DFT results

Ge₃N₄ in I4̄3d, no. 220 by GLLB-SC -> calculated direct band gap 3.317 eV
PbBr2 in P63mc by GW (G0W0@PBE) -> calculated direct band gap 3.706 eV [experiment: PbBr2 (Pnma): band gap 4.1 eV (8 K, two-photon excitation spectroscopy)]
B₆P in R3̄m, no. 166 by HSE06@PBE -> calculated direct band gap 3.489 eV
TaBiPb₂O₆ in Pmm2, no. 25 by PBE0 -> calculated direct band gap 3.195 eV
ordered BiTe₀.₅Se₀.₅ in P3m1, no. 156 by r2SCAN0 (remark: doubtful: the step to a band edge, which was taken from another method's bands, may not hold here) -> calculated direct band gap 0.834 eV
PbF4 in I4/mmm by GW (G0W0@PBE) -> calculated direct band gap 3.767 eV
SnSiGe2O8 in P-1 by MS2 -> calculated direct band gap 2.222 eV
Al₂Ga₃InP₆ in Cm, no. 8, ε_biax = +2.4% in the (100) plane by HSE06@PBE -> calculated direct band gap 1.789 eV
ordered Tl₃Si₀.₅Ge₀.₅F₇ in Cmmm, no. 65, external pressure of 1.5 GPa by HSE06@PBE -> calculated direct band gap 4.563 eV
MgSiO₃ ilmenite, ε_biax = -1.5% in the (0001) plane by HSE06@PBE -> calculated direct band gap 8.560 eV [experiment: unstrained MgSiO3 (enstatite, Pbca): band gap 8.8 eV (300 K, normal-incidence specular reflectance)]
delafossite CuLaO₂, ε_biax = +0.75% in the (0001) plane by PBEsol+U -> calculated direct band gap 2.969 eV
ordered W₀.₇₅Mo₀.₂₅S₂ in Pmm2, no. 25 by DFT (LDA) -> calculated direct band gap 1.395 eV [experiment: W0.75Mo0.25S2 (alloy, P63/mmc): band gap 2.27 eV (1 layer, 300 K, scanning tunnelling spectroscopy)]
ordered SnGe₁.₅Si₀.₅N₄ in C2/m, no. 12 by DFT-PBE -> calculated direct band gap 0.625 eV
LuLaO₃ in P3m1, no. 156 by HSEsol -> calculated direct band gap 5.323 eV [experiment: LuLaO3 (perovskite, Pnma): optical gap 5.6 eV]
Sc2TaNbO8 in I-4, -3% biaxial strain in the (001) plane by PBE0 -> calculated direct band gap 6.298 eV
ordered Ba₀.₅Sr₀.₅Zr₀.₅Ti₀.₅O₃ in Pmm2, no. 25, ε_biax = +4.5% in the (001) plane by DFT-r2SCAN -> calculated direct band gap 2.862 eV
NiPtHf₂Ge₂ in P4̄m2, no. 115 by r2SCANh -> calculated direct band gap 1.163 eV
Cu₂O in Pn3̄m, no. 224, (111) biaxial strain, ε∥ = +2.4%, ε⊥ = 0 by r2SCANh -> calculated direct band gap 1.441 eV [experiment: unstrained Cu2O (cuprite, Pn-3m): band gap 2.0 eV]
HfGeO₄ in P4̄2₁m, no. 113 by DFT-HSE06 -> calculated direct band gap 4.057 eV
Ga₃Fe in P4₂/mnm, no. 136, ε_biax = -1.2% in the (001) plane by LAK -> calculated direct band gap 1.031 eV
In2AlAs3 in P3m1 by HSEsol -> calculated direct band gap 0.869 eV
HfPbBa₂O₆ in P4/mmm, no. 123 by DFT-PBEsol -> calculated direct band gap 1.692 eV
Zn3SSeTe in P3m1, -0.75% biaxial strain in the (0001) plane by HSE06@PBE -> calculated direct band gap 1.078 eV
ilmenite-type MnSnO3 in R-3, +3% biaxial strain in the (0001) plane, other dimensions held by DFT-HSE06 (remark: doubtful: the step to a band edge, which was taken from another method's bands, may not hold here) -> calculated direct band gap 2.076 eV
MgK₂GeO₄ in F4̄3m, no. 216, lattice parameters set to K₂MgSnO₄ values by DFT-PBEsol -> calculated direct band gap 1.832 eV
Al7Te10 in R32, -1% biaxial strain in the (10-10) plane by HSE06@PBE -> calculated direct band gap 2.198 eV
Al3GaO6 in R3, +2% biaxial strain in the (0001) plane by GW (G0W0@PBE) -> calculated direct band gap 6.754 eV [experiment: Al3GaO6 (alloy, R-3c): band gap 7.88 eV (film, XPS energy-loss onset)]
Cu₃PS₄ in Pmn2₁, no. 31, applied [100]–[001] shear of +2.25% by PBE0 -> calculated direct band gap 3.054 eV
Zn₆K₂O₇ in P4₂/mnm, no. 136 by DFT-HSE06 (remark: doubtful: the cells may differ in a second way, such as a distortion that only some of them made, so their differences needn't come from the stated change) -> calculated direct band gap 2.525 eV
In₂LuLaO₆ in I4̄2m, no. 121, lattice parameters set to LaLuSc₂O₆ values by DFT (LDA) -> calculated direct band gap 2.457 eV
Li8HfO6 in R-3, +3% biaxial strain in the (0001) plane by HSEsol -> calculated direct band gap 6.910 eV
Al₃ScZn₂O₈ in R3̄m, no. 166 by DFT-PBE -> calculated direct band gap 3.666 eV